Calculated properties

rock-salt PbS was studied in DFT (r2SCAN), where its volume equals 26.7 A^3/atom. Experiment gives it a volume of 25.86 Å³/atom (120 K, diffraction).
Within MACE-MPA-0 (machine-learned potential), white tin (Sn) (P = 2 GPa) is found to have a volume of 27.3 A^3/atom. In experiments on Sn (I41/amd) at ambient pressure, the volume is 27.05 Å³/atom (diffraction).
Within PET-OMAD-S (machine-learned potential), BiNiSe (P213, cubic) is found to have a volume of 19.4 A^3/atom.
Within DFT (r2SCAN), BaP2Pb2 (P-3m1, trigonal) is found to have a volume of 31.1 A^3/atom.
purple plague (Al2Au) (Fm-3m, cubic) (+1.6% equibiaxial strain in (110)) was studied in DFT (PBEsol), where its volume equals 18.3 A^3/atom. When unstrained Al2Au (Fm-3m) is measured, the volume is 18.00 Å³/atom (diffraction).
ordered W0.5Mo0.5Ge0.5Si0.5 (P3m1, trigonal) was studied in DFT (PBEsol), where its volume equals 15.1 A^3/atom.
Within DFT (r2SCAN), IrSe2 (P42/mnm) is found to have a volume of 20.7 A^3/atom. Measurements on IrSe2 (Pnma) find a volume of 19.35 Å³/atom (diffraction).
ordered Ta0.5Nb0.5N (P4/mmm, tetragonal) was studied in DFT (r2SCAN), where its volume equals 10.7 A^3/atom.
Within optB86b-vdW+U, BeZnSeTe (P3m1) is found to have a volume of 22.6 A^3/atom.
ordered Ga0.5Al0.5N (P3m1, trigonal) (+1% equibiaxial strain in (11-20)) was studied in DFT (r2SCAN), where its volume equals 11.1 A^3/atom.
GaAl2PSb2 (Cm) was studied in PET-MAD-S 1.6 (machine-learned potential), where its volume equals 26.0 A^3/atom.
low cristobalite (O2Si) (P = 3 GPa) was studied in DFT-LDA, where its volume equals 11.8 A^3/atom. When O2Si (P41212) at ambient pressure is measured, the volume is 14.35 Å³/atom (diffraction).
ordered Ge0.75Si0.25 (P-4m2, tetragonal) (-1.5% equibiaxial strain in (001)) was studied in DFT (PBE), where its volume equals 22.5 A^3/atom.
Within MEAM (force field), γ-CuTi-type AgZr is found to have a volume of 20.0 A^3/atom. Measurements on it find a volume of 19.85 Å³/atom (diffraction).
N2SiZn (R-3m, rhombohedral) (-0.8% equibiaxial strain in (0001)) was studied in PET-OMAD-S (machine-learned potential), where its volume equals 8.4 A^3/atom.
Within DFT-LDA, Al3P2Sb (P3m1, trigonal) is found to have a volume of 22.6 A^3/atom.
Within PET-OMAD-S (machine-learned potential), CdHg3S4 (P-43m) is found to have a volume of 25.2 A^3/atom.
Within DFT (PBEsol), NaCl-type BrNa (-1% equibiaxial strain in (110)) is found to have a volume of 25.8 A^3/atom. As measured, unstrained BrNa (Fm-3m) has a volume of 26.64 Å³/atom (diffraction).
Within DFT (PBEsol), ordered ZnS0.5Te0.5 (P-4m2, tetragonal) (-1.5% equibiaxial strain in (001)) is found to have a volume of 23.0 A^3/atom.
rock-salt TiC (Fm-3m) (-1% uniaxial strain along [111]) was studied in DFT (PBE), where its volume equals 10.1 A^3/atom. Experiment gives unstrained TiC (Fm-3m) a volume of 10.13 Å³/atom (diffraction).
Within DFT (PBEsol), rock-salt LaS (P = 2 GPa) is found to have a volume of 23.9 A^3/atom. Experiment gives LaS (Fm-3m) at ambient pressure a volume of 25.08 Å³/atom (diffraction).
Within DFT-LDA, ordered Ga0.75Al0.25P (I-42m, tetragonal) is found to have a volume of 20.1 A^3/atom.
CuIrPtRu (P4mm, tetragonal) was studied in DFT (r2SCAN), where its volume equals 13.7 A^3/atom.
Within vdW-DF-cx, ordered Ge0.5Si0.5C (P-4m2, tetragonal) (ε_[001] = +0.5%, uniaxial) is found to have a volume of 11.4 A^3/atom.